{"formula": "NaLaSi2O6", "sg": "P4/mmm", "xc": "SevenNet-l3i5 (machine-learned potential)", "atomic volume [Å³/atom]": 9.8}
{"formula": "anatase titania", "sg": "I41/amd", "case": "(001) in-plane biaxial strain of +1%", "xc": "r2SCAN", "atomic volume [Å³/atom]": 11.5, "experimental value": "unstrained TiO2 (I41/amd): volume 11.17 Å³/atom (diffraction)"}